Simulation summary

Crystal & Space group & System & Theory & Remark & Result & experiment \\
\hline
Al$_{4}$FeHgS$_{8}$ & F$\bar{4}$3m, No. 216 & neutral vacant S site ($\mathrm{Va_{S}}$) (next to 3 Al and 1 Hg), supercell size: 28 atoms, reference: pure elements & PBEsol & - & formation energy 1.45 eV & - \\
TiO2 & Pnma & (010) surface, 7.5 Å film & HSE06 & - & computed smallest direct gap 4.831 eV & bulk TiO2 (anatase, I41/amd): smallest direct gap 3.5 eV \\
(010) AgPS$_{3}$ surface & C2/m, No. 12 & slab thickness = 6.7 Å & PBEsol & - & mean distance to the nearest neighbour 2.100 Å; distance between the film's outermost nuclei 6.935 Å; shortest distance between two atoms 1.981 Å & - \\
Ni$_{5}$Zr & F$\bar{4}$3m, No. 216 & neutral vacant Ni site ($\mathrm{Va_{Ni}}$) (6-fold site), supercell size: 24 atoms, chemical potential limit: Zr-rich & optB88-vdW & doubtful: it includes the strain energy of another functional's geometry & formation energy 0.86 eV & - \\
S$_{2}$Se$_{2}$TiZr & P$\bar{3}$m1, No. 164 & neutral antisite S on the Se sublattice ($\mathrm{S_{Se}}$), 24-atom host supercell & PBE+D3(BJ) & - & mean outward shift of the defect site's first shell of neighbours -0.039 Å; largest shift of a host atom 0.040 Å & - \\
CoFeNi & P3m1, No. 156 & - & PET-OMat-S (machine-learned potential) & - & volume 11.1 Å³/atom & - \\
Cl$_{2}$N$_{2}$SbV & R3m, No. 160 & - & MACE-MPA-0 (machine-learned potential) & doubtful: it includes the strain energy of another functional's geometry & formation energy -0.42 eV/atom & - \\
trigonal ReW$_{3}$S$_{6}$Se$_{2}$ & P3m1 & - & HSE06 & - & largest spin moment on one atom 0.649 μB & - \\
α-ZrSi & Pnma & - & PBEsol & - & volume 17.3 Å³/atom & volume 17.41 Å³/atom (diffraction) \\
Al$_{2}$In$_{2}$KNa$_{3}$ & P$\bar{4}$m2, No. 115 & - & PBEsol & - & lattice constant a 5.131 Å; lattice constant c 7.306 Å & - \\
(001) B20 CoSi surface & P2$_{1}$3, No. 198 & slab thickness = 8.8 Å & r²SCAN & - & work function 4.55 eV & CoSi (P213): work function 4.87 eV (polycrystal) \\
(110) MoNTi surface & I4$_{1}$md, No. 109 & slab thickness = 4.4 Å & PBEsol & - & work function 3.71 eV & - \\
(11$\bar{2}$0) BaHfS$_{3}$ surface & P3m1, No. 156 & slab thickness = 4.4 Å & PBEsol & - & surface energy 0.21 J/m2 & - \\
(001) B1 CTi surface & - & slab thickness = 12.9 Å & PBEsol & - & surface energy 1.87 J/m2 & CTi (Fm-3m): mean surface energy 1.19 J/m² (face) \\
Ge$_{9}$Si$_{5}$ & Cm, No. 8 & Si-site In ($\mathrm{In_{Si}}$) (site 2 of 5), on 1 of 15 sublattice sites & r²SCAN & doubtful: it includes the strain energy of another functional's geometry & substitution energy 0.65 eV & - \\
(11$\bar{2}$0) GeMg$_{4}$Si surface & R$\bar{3}$m, No. 166 & slab thickness = 11.2 Å & PBEsol & - & ionization energy 3.97 eV & - \\